Simulation summary

Compound & Space group & Case & Functional & Remark & Theoretical lowest direct bandgap [eV] & measured \\
\hline
ordered Ga₀.₅Al₀.₅N & P3m1, #156 & (101̄0) in-plane biaxial strain of -2.4%, no out-of-plane cell relaxation & GLLB-SC & - & 4.556 & - \\
In₄TeSe₂S & Fmm2, #42 & - & GGA-PBE & doubtful: the gap is so narrow that the bands may be crossed or inverted & 0.052 & - \\
ordered WS₀.₇₅Se₁.₂₅ & Cm, #8 & +1.5% [010] uniaxial strain & DFT-LDA & - & 1.260 & - \\
InGaAl₈Sb₁₀ & Cm, #8 & - & r2SCAN+rVV10 & - & 1.112 & - \\
MgCdTe2 & R3m & -3% biaxial strain in the (0001) plane & GGA-PBEsol & - & 1.275 & - \\
Pb₃HfTi₂O₉ & Cmmm, #65 & at a pressure of 2 GPa & HSEsol & - & 3.264 & - \\
ordered GaP₀.₂₅As₀.₇₅ & Pmm2, #25 & - & DFT-LDA & - & 0.716 & GaP0.25As0.75 (alloy, F-43m): band gap = 1.72 eV (film, photoluminescence) \\
GeSn₂N₄ & Pm, #6 & - & HSE06+D3(BJ) & - & 1.765 & - \\
Sr₂ZrSnO₆ & Amm2, #38 & - & GGA-PBEsol & - & 2.952 & - \\
SrAl2ZrO6 & P4/mmm & - & HSE03 & - & 3.501 & - \\
anatase titanium dioxide & - & - & r2SCANh & - & 3.669 & smallest direct gap = 3.5 eV (anatase) \\
molybdenum disulfide (MoS₂) & - & two-dimensional structure & revPBE+SOC & - & 1.542 & - \\
InGaZnO4 & R3m & -4.5% uniaxial strain along [0001] & optB88-vdW & - & 1.555 & unstrained InGaZnO4 (R-3m): band gap = 3.27 eV (powder, optical gap) \\
ordered Hf₀.₅Zr₀.₅O₂ & P4̄m2, #115 & +2% [001] uniaxial strain & HSE06@PBE & - & 6.390 & - \\
6H-silicon carbide & P6₃mc, #186 & under biaxial strain of +1% in the (0001) plane & HSE06@PBE & - & 4.172 & unstrained SiC (3C, F-43m): smallest direct gap = 6.0 eV (298 K) \\
Nb₄SiTe₄ & - & two-dimensional structure & PBE0@PBE & doubtful: the step to a band edge, which was taken from another method's bands, may not hold here & 0.943 & - \\
BaCaZr2O6 & P4/mmm & - & HSE06@PBE & - & 5.481 & - \\
ordered Na₂S₀.₅Se₀.₅ & P4/mmm, #123 & - & PBE0@PBE & - & 3.883 & - \\
calcium iodide (CaI₂) & Pnnm, #58 & +1.6% strain along [010], no Poisson relaxation & HSE06@PBE & - & 4.632 & - \\
Sn₂SiGeO₈ & Cmmm, #65 & at a pressure of 4 GPa & revPBE & - & 1.793 & - \\
PbGeSSe & Pmm2 & on the lattice of PbSnSSe & GGA-PBE & - & 0.466 & - \\
KLaZrTiO6 & I-4 & -1.5% biaxial strain in the (001) plane & HSE03 & - & 4.004 & - \\
ordered Na₀.₅Li₀.₅Br & P4/mmm, #123 & lattice fixed to that of NaLiCl₂ & GW (G0W0 from PBE) & - & 7.633 & - \\
Sc4GaAlAs6 & P3m1 & on the lattice of In4GaAlAs6 & GGA-PBEsol & - & 0.911 & - \\
ordered Zn₀.₂₅Cd₀.₇₅S & Cm, #8 & +3% [001] uniaxial strain & HSE06@PBE & - & 2.205 & - \\
AgO₄I & I4̄2m, #121 & under biaxial strain of +1% in the (001) plane & GGA-PBE & - & 0.686 & - \\
ordered Al₀.₇₅Ga₀.₂₅P & Cm, #8 & +2.4% [010] uniaxial strain & GGA-PBE & - & 1.569 & - \\
ordered Sn₀.₁₂₅Ge₀.₁₂₅Si₀.₇₅ & Cm, #8 & (010) in-plane biaxial strain of +1.6%, no out-of-plane cell relaxation & PBE0@PBE & - & 1.783 & - \\
ordered GeS₀.₅Se₀.₅ & Pmc2₁, #26 & under biaxial strain of +3% in the (001) plane & r2SCAN meta-GGA & - & 1.473 & unstrained GeS0.5Se0.5 (alloy, Pnma): smallest direct gap = 1.38 eV (polarised absorption and photoreflectance) \\
antifluorite beryllium carbide & - & under biaxial strain of +1.6% in the (110) plane & HSE06@PBE & - & 4.720 & - \\
Cd2ZnS2Se & P3m1 & +2.25% shear strain between [0001] and [1-100] & HSE06@PBE & - & 1.429 & - \\
strontium titanate (SrTiO₃) & Amm2, #38 & +1.5% [001] uniaxial strain & revPBE & - & 2.692 & unstrained SrTiO3 (cubic perovskite, Pm-3m): smallest direct gap = 3.75 eV \\